Calculations on the (101) face of BNi2Rh4Ti2 (I4/mmm, No. 139) (17.7 Å film) with PBEsol yield a near-Fermi-level density of states (DOS, window half-width ≈ 0.2 eV) of 0.819 states/eV per atom. Calculations on Ta2WSi2 (P4/mbm) with r2SCAN yield a near-Fermi-level density of states (DOS, window half-width ≈ 0.2 eV) of 0.480 states/eV per atom. With HISS+SOC, we obtain for As2MoTa (P-3m1, No. 164) a near-Fermi-level density of states (DOS, window half-width ≈ 0.2 eV) of 0.358 states/eV per atom and a mean carrier speed at the Fermi energy of 5.527 10⁵ m/s. Calculations on Heusler Cu2GaSc (Fm-3m, No. 225) with PBEsol yield a near-Fermi-level density of states (DOS, window half-width ≈ 0.2 eV) of 0.338 states/eV per atom and a mean carrier speed at the Fermi energy of 6.148 10⁵ m/s. With r²SCAN+SOC, we obtain for the (100) surface of RbCuF3 (I4/mcm) (11.8 Å film) a near-Fermi-level density of states (DOS, window half-width ≈ 0.2 eV) of 0.252 states/eV per atom. In the lab, Fe3Ge (Pm-3m) shows an ordered moment of 2.2 μB (for Fe, by magnetisation measurements). Calculations on Fe3Ge (Fm-3m, No. 225) with r2SCAN yield a near-Fermi-level density of states (DOS, window half-width ≈ 0.2 eV) of 0.782 states/eV per atom, a mean carrier speed at the Fermi energy of 3.633 10⁵ m/s, a DOS spin polarization near EF of -51.66 % and a highest spin magnetic moment among all atomic sites of 2.705 Bohr magnetons. With LDA, we obtain for the (001) face of CaInNSr (Cmcm, No. 63) (7.4 Å film) a near-Fermi-level density of states (DOS, window half-width ≈ 0.2 eV) of 0.480 states/eV per atom. Calculations on the (100) face of Al4CoCu2 (C2/m, No. 12) (12.5 Å film) with r²SCAN+rVV10 yield a near-Fermi-level density of states (DOS, window half-width ≈ 0.2 eV) of 0.482 states/eV per atom.